First-principles data

LiNbO3-type lead nickelate; r2SCAN; maximum on-site magnetic moment: 1.57 Bohr magnetons; μ_0M_s: 0.00 T; Fermi-level spin polarization magnitude: 0.00 %; E(lowest non-FM order) − E(FM): -81 meV per magnetic atom
FeSbTe [No. 14]; r²SCAN+rVV10; rigidity modulus: 86 GPa; Young's modulus E: 204 GPa
Cu2CdSiS4 [Pmn21], face: (1 1 0), atoms: as cut; a search for surface states (r²SCAN); calculated total extent of surface states into the band gap: 0.57 eV; calculated in-gap extent of occupied surface states above the bulk VBM: 0.00 eV; calculated extent of unoccupied surface states into the band gap: 0.57 eV
STa6 [No. 2]; r2SCAN; elongation of the equilibrium morphology: 1.08; equilibrium crystal shape (ECS) flatness: 1.12; percentage of total facet area from the dominant form in the equilibrium morphology: 20.5 %; area-averaged γ of the equilibrium crystal shape (ECS): 2.26 J m-2; 5 nm particle formation energy: -0.008 eV per atom; Wadell sphericity of the Wulff polyhedron: 0.94
Pd2S3 [No. 63]; r²SCAN+rVV10; rigidity modulus: 19 GPa; Young's modulus E: 49 GPa
O6SrV3 [No. 71]; r2SCAN; volumetric mass density: 4.98 g/cm³; energy relative to competing phases: 159 meV/atom; cohesive energy Ec: 5.97 eV per atom
GeInTe3 [No. 148], (0001) facet; HSE06, as a correction to r²SCAN+rVV10; ionization energy (HSE06): 5.56 eV; HSE06 electron affinity: 4.54 eV
Sn2Zr [No. 70]; r2SCAN; average energy of a set of vacancies: 1.82 eV
Bi2O5S [No. 7]; r²SCAN+rVV10; rigidity modulus: 19 GPa; Young's modulus E: 48 GPa
CNTi4 [No. 74]; PBEsol; formation energy: -1.06 eV per atom
GeO4Sn [No. 14]; G0W0 from r²SCAN; calculated difference between the direct and fundamental G0W0 band gaps without excitonic effects: 0.00 eV
Fe2P-type GePd2, (30-32) facet; RPBE; WF: 4.48 eV
Hf14ZrVO32 [P1]; r2SCAN (remark: the magnetic order is undecided); total magnetic moment per atom: 0.02 μ_B/atom
HfN2Ta [No. 57]; r2SCAN; volumetric mass density: 14.53 g/cm³; energy relative to competing phases: 102 meV/atom; cohesive energy Ec: 7.51 eV per atom; D(EF): 0.28 per eV per atom
Fe5Ni [No. 65]; r²SCAN+rVV10; volumetric mass density: 8.13 g/cm³; energy relative to competing phases: 8 meV/atom; cohesive energy Ec: 4.97 eV per atom; D(EF): 0.52 per eV per atom
bcc Fe [Im-3m]; r2SCAN; V/N: 11.8 A^3/atom [experiment: volume 11.73 Å³/atom (diffraction)]
Mg2O3Zn [No. 164], (10-12) facet; band alignment in G0W0 (on r²SCAN's bands); E_vac − E_CBM (G0W0, most stable face): 0.86 eV
MnN3Nd2 [No. 71], (0 0 1) facet; r2SCAN; surface formation energy: 1.30 J m-2
Nb3NiS6 [No. 182]; r2SCAN; formation energy: -1.19 eV per atom
BK3N2 [No. 14], (1 1 0) facet; r2SCAN; surface formation energy: 0.34 J m-2
Ca3O4Sr [No. 221], (1 1 0) facet; r2SCAN; surface formation energy: 1.07 J m-2
Ru2Y [No. 194], (10-10) facet; r²SCAN+rVV10; WF: 3.24 eV
Na2Se2Zn [No. 72]; HSE06; calculated min. direct gap: 2.94 eV [experiment: band gap 2.9 eV (powder, diffuse reflectance)]
sulvanite-type copper tantalum sulfide, neutral missing sulfur atom (V(S)); r2SCAN; total magnetic moment change ΔM upon vacancy formation: 0.00 Bohr magnetons